At the PBE0 level, As at the P position (As_P) in Al3PSb2 (#8) (1 out of 5) shows a theoretical largest eigenvalue gap in the neighborhood of the Fermi level of 2.399 eV and a theoretical gap between the highest occupied and lowest unoccupied levels of 2.399 eV. According to rVV10, Bi at the Sb position (Bi_Sb) in Na3Sb (trisodium antimonide) (#63) (1-in-8 doping, with -1.2% equibiaxial strain parallel to (11-20)) has a theoretical largest eigenvalue gap in the neighborhood of the Fermi level of 0.361 eV and a theoretical gap between the highest occupied and lowest unoccupied levels of 0.361 eV. Experiment gives undoped Na3Sb (α, P63/mmc) a band gap of 1.1 eV. At the hybrid DFT (HSE06) level, a neutral Ga-on-Sc antisite defect (Ga_Sc) in Sc3Al2GaN6 (#146) (24-atom host supercell) shows a theoretical largest eigenvalue gap in the neighborhood of the Fermi level of 3.963 eV and a theoretical gap between the highest occupied and lowest unoccupied levels of 3.963 eV. According to DFT (PBE), P at the Si position (P_Si) in ordered Ge0.8Si0.2 (#166) (1 out of 14) has a theoretical largest eigenvalue gap in the neighborhood of the Fermi level of 0.258 eV and a theoretical gap between the highest occupied and lowest unoccupied levels of 0.000 eV. Experimentally, undoped Ge0.8Si0.2 (diamond, random alloy, Fd-3m) has a band gap of 0.85 eV (300 K). According to HSE06@PBE, Cd2Zn3S4Se (Cm) has a theoretical largest eigenvalue gap in the neighborhood of the Fermi level of 1.556 eV and a theoretical gap between the highest occupied and lowest unoccupied levels of 1.556 eV. At the hybrid DFT (HSE06) level, a two-dimensional (2D) nanosheet of ZrPtS2Se2 shows a theoretical largest eigenvalue gap in the neighborhood of the Fermi level of 1.324 eV and a theoretical gap between the highest occupied and lowest unoccupied levels of 1.324 eV. At the DFT (PBE) level, a sheet of Sn2PtSSe5 shows a theoretical largest eigenvalue gap in the neighborhood of the Fermi level of 1.010 eV and a theoretical gap between the highest occupied and lowest unoccupied levels of 1.010 eV. According to B3LYP+D3(BJ)-ATM, a neutral In-on-Sc antisite defect (In_Sc) in ordered Sc0.75In0.25N (#221) (32-atom host supercell) has a theoretical largest eigenvalue gap in the neighborhood of the Fermi level of 1.885 eV and a theoretical gap between the highest occupied and lowest unoccupied levels of 1.885 eV. According to HSE03, a neutral Ge self-interstitial (Ge_i) in Mg2TiGeO6 (#146) (40-atom host supercell) (remark: doubtful) has a theoretical largest eigenvalue gap in the neighborhood of the Fermi level of 2.583 eV. According to HSE06@PBE, a neutral Se interstitial in SnSSe (P21/m) (under +1.6% of biaxial strain in the (100) plane ({0001} on the underlying hexagonal axes), 24-atom cell) has a theoretical largest eigenvalue gap in the neighborhood of the Fermi level of 1.108 eV and a theoretical gap between the highest occupied and lowest unoccupied levels of 1.108 eV. Experiment gives SnSSe (alloy, P-3m1) a band gap of 1.59 eV (nanostructure, diffuse reflectance). According to DFT (r2SCAN), Pb at the Ag position (Pb_Ag) in AgAlSe2 (silver aluminium diselenide) (#24) (1-in-8 doping, with -1.5% equibiaxial strain parallel to (100)) has a theoretical largest eigenvalue gap in the neighborhood of the Fermi level of 1.366 eV and a theoretical gap between the highest occupied and lowest unoccupied levels of 0.000 eV. In experiments on undoped AgAlSe2 (I-42d), the band gap is 2.55 eV. According to HSE03, ordered In0.5Ga0.25Al0.25P (#156) has a theoretical largest eigenvalue gap in the neighborhood of the Fermi level of 1.273 eV and a theoretical gap between the highest occupied and lowest unoccupied levels of 1.273 eV. Measurements on In0.5Ga0.25Al0.25P (alloy, F-43m) find a band gap of 2.25 eV (disordered alloy, at direct-indirect crossover composition). At the HSE06@PBE level, C at the N position (C_N) (site 4 of 4) in ordered Hf1.5Zr1.5N2O3 (#8) (1 out of 8) shows a theoretical largest eigenvalue gap in the neighborhood of the Fermi level of 2.500 eV, a theoretical gap between the highest occupied and lowest unoccupied levels of 0.882 eV, a total spin moment m_s of the cell of 1 Bohr magnetons and a maximum local spin moment of 0.172 Bohr magnetons. At the PBE+D3(BJ) level, Pb at the Bi position (Pb_Bi) (site 2 of 2) in ordered BiOBr0.5Cl0.5 (#74) (1 out of 8) (remark: doubtful: the moment doesn't fit the electron count, so bands are partly filled on this k-mesh) shows a theoretical largest eigenvalue gap in the neighborhood of the Fermi level of 2.103 eV and a theoretical gap between the highest occupied and lowest unoccupied levels of 0.000 eV. At the HSE06@PBE level, ZnSiN2 (zinc silicon nitride) (#160) shows a theoretical largest eigenvalue gap in the neighborhood of the Fermi level of 2.061 eV and a theoretical gap between the highest occupied and lowest unoccupied levels of 2.061 eV. At the PBEsol+D3(BJ) level, a neutral P-on-As antisite defect (P_As) (site 1 of 4) in ordered Ga0.8Al0.2P0.2As0.8 (#8) (30-atom host supercell) shows a theoretical largest eigenvalue gap in the neighborhood of the Fermi level of 0.863 eV and a theoretical gap between the highest occupied and lowest unoccupied levels of 0.863 eV. At the PBE+D3(BJ) level, a neutral Se-on-S antisite defect (Se_S) (site 3 of 4) in Hf3S4Se2 (#156) (36-atom host supercell) shows a theoretical largest eigenvalue gap in the neighborhood of the Fermi level of 0.404 eV and a theoretical gap between the highest occupied and lowest unoccupied levels of 0.404 eV. At the DFT (r2SCAN) level, a neutral Al-on-In antisite defect (Al_In) in ScGaAlInO6 (#146) (40-atom host supercell) shows a theoretical largest eigenvalue gap in the neighborhood of the Fermi level of 4.053 eV and a theoretical gap between the highest occupied and lowest unoccupied levels of 4.053 eV. At the DFT (r2SCAN) level, a neutral Si vacancy (4-fold site) in γ-Si3N4 (Fd-3m) (28-atom cell) (remark: doubtful: the cell, or its vacuum, may be too small for this result) shows a theoretical largest eigenvalue gap in the neighborhood of the Fermi level of 2.280 eV and a theoretical gap between the highest occupied and lowest unoccupied levels of 1.001 eV. As measured, undoped Si3N4 (Fd-3m) has a band gap of 4.85 eV (powder, soft X-ray emission and absorption). At the HSE06@PBE level, a neutral Ga-on-In antisite in In3AlGa2N6 (P31m) (36-atom cell) shows a theoretical largest eigenvalue gap in the neighborhood of the Fermi level of 1.845 eV and a theoretical gap between the highest occupied and lowest unoccupied levels of 1.845 eV. At the DFT (PBE) level, SrCu2O2 (#141) shows a theoretical largest eigenvalue gap in the neighborhood of the Fermi level of 1.831 eV and a theoretical gap between the highest occupied and lowest unoccupied levels of 1.831 eV. In experiments on it, the band gap is 3.2 eV (p-type). At the PBE+D3 level, the neutral As vacancy (V_As) in Al3PAs2 (#44) (30-atom host supercell) shows a theoretical largest eigenvalue gap in the neighborhood of the Fermi level of 0.747 eV and a theoretical gap between the highest occupied and lowest unoccupied levels of 0.053 eV. At the DFT (PBEsol) level, a neutral Sb-on-In antisite defect (Sb_In) in ordered In0.5Al0.5As0.5Sb0.5 (#156) (36-atom host supercell) shows a theoretical largest eigenvalue gap in the neighborhood of the Fermi level of 0.315 eV and a theoretical gap between the highest occupied and lowest unoccupied levels of 0.315 eV. According to BLYP, Ge2Si (F222) (under -1% of biaxial strain in the (110) plane ({100} on the underlying cubic axes)) has a theoretical largest eigenvalue gap in the neighborhood of the Fermi level of 0.557 eV and a theoretical gap between the highest occupied and lowest unoccupied levels of 0.557 eV.